We ran PBEsol on Sr2YNbO6 (C2/m) (on the lattice of Sr2ScNbO6) and found that its theoretical band gap is 3.42 eV. Experimentally, unstrained Sr2YNbO6 (P21/c) has a band gap of 3.9 eV (powder, diffuse reflectance). When SrCu$_2$SiAs (I4mm) is calculated with r2SCAN+rVV10, the theoretical band gap is 0.00 eV.